Cu7 Mo6 (R-3m), +3% (0001) biaxial strain, out-of-plane dimension fixed by LDA -> DOS within ~0.4 eV of EF 0.838 states/eV per atom, strain energy 38.91 meV atom⁻¹, direction-averaged in-plane stress σip (positive for tension) 14.89 GPa
Cl8 Hf1 Ti1 (P2), +3% [001] uniaxial strain by PBE+D3(BJ) -> d_max from Cl to its first coordination shell 2.642 Å, average transverse strain -0.763 %
In3 S1 Se2 (Cm), (001)-plane biaxial strain: -3% by PBE+D3(BJ) -> theoretical minimum direct energy gap 0.982 eV
orthorhombic cobalt diantimonide by TPSS -> DOS within ~0.2 eV of EF 0.296 states/eV per atom
B2 CoAl (Pm-3m) by LDA (remark: without LO-TO splitting) -> top zone-centre optical mode 347 1/cm
Nb1 Si8 Ti3 (Cm) by PET-OMat-S (machine-learned potential) -> polycrystalline shear modulus in the Voigt-Reuss-Hill approximation 90.54 GPa, Young's modulus (Voigt–Reuss–Hill average) 222.3 GPa
cubic perovskite cesium lead chloride by PET-OMat-S (machine-learned potential) -> atomic volume 37.7 A^3/atom; vs observed: volume 35.22 Å³/atom (diffraction)
Br5 Cs3 Mg1 (I4/mcm) by HSE06 -> theoretical band gap 5.09 eV
rock-salt HfC (Fm-3m) by PBEsol -> DOS within ~0.2 eV of EF 0.145 states/eV per atom
S1 Se6 Te1 W4 (Cm), (100)-plane biaxial strain: -0.75% by rev-vdW-DF2 -> theoretical band gap 0.86 eV
Br2 Mo1 P2 W1 (P-6m2) by rev-vdW-DF2 -> DOS within ~0.2 eV of EF 0.990 states/eV per atom
Au2 Ge2 Te5 (P-3m1) by LDA (remark: doubtful) -> DOS within ~0.2 eV of EF 0.410 states/eV per atom
Ca3 O2 Se1 (I4/mmm) by MACE-MPA-0 (machine-learned potential) -> atomic volume 18.8 A^3/atom
Cd7Sb (P4/mmm) by r2SCAN -> calculated density 8.231 g/cm³, mean nearest-neighbor separation 3.126 Å, length of lattice vector a 4.512 Å, cell parameter along the c axis 9.004 Å, average of the 12 shortest interatomic distances from the Sb site 3.244 Å
Bi2 Mn2 O3 Se2 (I4/mmm), [100] axis strained by +3%, remaining dimensions unchanged by HSE06 (remark: not the ground state) -> largest on-site spin moment 4.055 Bohr magnetons
ScNbO4 (P-4m2) by HSE06 -> theoretical band gap 3.34 eV; vs observed: ScNbO4 (monoclinic wolframite-type, P2/c): band gap 4.8 eV (powder, UV-vis diffuse reflectance)